formula & symmetry & functional & result & expt. \\
\hline
Zn3TiO5 (zinc titanium oxide) & Pmn2_1 & r2SCAN & calculated minimum direct energy gap 1.79 eV & - \\
Al3P3N8 & P4_332 & HSE06 & calculated minimum direct energy gap 4.28 eV; ρ_calc 4.13 g/cm3; decomposition energy (negative if stable) 118 meV per atom & - \\
FeScRuO5 (iron scandium ruthenium oxide) & P2/m & r²SCAN+U & calculated minimum direct energy gap 0.19 eV & - \\
BiRuO4 (bismuth ruthenium oxide) & P-1 & HSE06 & calculated minimum direct energy gap 2.12 eV; ρ_calc 7.02 g/cm3 & - \\
Li2CuVO4 & Pna21 & r²SCANh & calculated minimum direct energy gap 2.35 eV; ρ_calc 3.70 g/cm3; decomposition energy (negative if stable) 23 meV per atom & - \\
YVO4 (yttrium vanadium oxide) & Cmc2_1 & HSE06 & calculated minimum direct energy gap 3.70 eV & YVO4 (zircon, I41/amd): band gap 3.8 eV (single crystal, optical absorption and reflectance) \\
Ba9B60O20 & P21 & r2SCAN & calculated minimum direct energy gap 0.12 eV & - \\
Al2VO4 (aluminum vanadium oxide) & Imma & HSE06 & calculated minimum direct energy gap 2.80 eV; ρ_calc 4.20 g/cm3; decomposition energy (negative if stable) 36 meV per atom & - \\